Calculated properties

Co2B (space group P63/mmc) by r²SCAN => magnetic moment 0.83 μB per atom; vs measured: Co2B (I4/mcm): saturation moment per atom 0.507 μB (printed per 3d atom)
gallium(III) telluride (space group Imm2) by r²SCAN => Debye temperature Θ_D from the average sound velocity 184.6 K; vs measured: Ga2Te3 (zinc-blende, F-43m): Debye temperature 245 K (polycrystal, from elastic constants, sound velocities)
MoPd₅ (space group P6̄2m) by HISS => frequency of the lowest Γ-point optical mode (negative values denote imaginary frequencies) 102.2 cm⁻¹
KCo₂Se₂ (space group I4/mmm) by r²SCAN (remark: doubtful: it relaxed to a cell whose proportions differ from the given one's by over 8%) => density of states within about 0.2 eV of the Fermi energy 0.511 states/eV per atom, spin polarization near the Fermi level -65.08 %, maximum atom-resolved spin moment 2.224 Bohr magnetons, orbital magnetic moment μ_L of the most magnetic species 0.094 Bohr magnetons; vs measured: ordered moment 0.6 μB (for Co, powder neutron diffraction)